Simulation summary

* rock-salt SnTe: MS2 mean atomic volume 31.9 Å3/atom [experiment: volume 31.55 Å³/atom (diffraction)]
* Ba3P4S16Tb2 [#60]: RPBE mean atomic volume 27.9 Å3/atom [experiment: volume 24.74 Å³/atom (293 K, diffraction)]